## TaNbN (space group P4/nmm)
PET-MAD-S 1.6 (machine-learned potential) results
remark: without LO-TO splitting
ω_max(Γ): 609 cm-1

## Ni7Hg5B3 (space group No. 51)
DFT-PBE results
lattice parameter along the a axis: 10.58 Å
b: 2.885 Å
c-axis lattice parameter: 13.10 Å

## In4TeSeS2 (space group No. 156)
r2SCAN+D4 results
V/N: 29.7 Å3/atom

## Ga3AlO6 (space group Cm)
HSE06@PBE results
theoretical band gap: 4.49 eV
experiment: Al0.5Ga1.5O3 (alloy, monoclinic beta, C2/m): band gap = 5.15 eV (film, XPS energy loss onset)

## RbOH (space group No. 63)
DFT (LDA) results
V/N: 14.6 Å3/atom

## Cd3HgS3Se (space group No. 6), uniaxial strain ∥ [001]: +1.5%
SevenNet-l3i5 (machine-learned potential) results
ΔE vs. the undeformed cell: 0.818 meV/atom
uniaxial normal stress (compression negative): 0.649 GPa

## VPtTe4 (space group No. 10)
DFT (LDA) results
remark: doubtful: it includes the strain energy of another functional's geometry
ΔH_f: -0.27 eV atom⁻¹

## B2 RuAl, at the lattice parameters of RuGa
DFT-PBE results
near-Fermi-level density of states (DOS, window half-width ≈ 0.2 eV): 0.843 states/eV per atom
average v_F: 5.292 10⁵ m/s
Hill shear modulus: 98.26 GPa
Young's modulus (Voigt–Reuss–Hill average): 250.0 GPa
elastic stiffness coefficient c11: 286.2 GPa
elastic stiffness coefficient c12: 131.4 GPa
experiment: unstrained RuAl (Pm-3m): shear modulus = 106 GPa (polycrystal, experimental column of Table 8), Young's modulus = 271 GPa (polycrystal, experimental column of Table 8)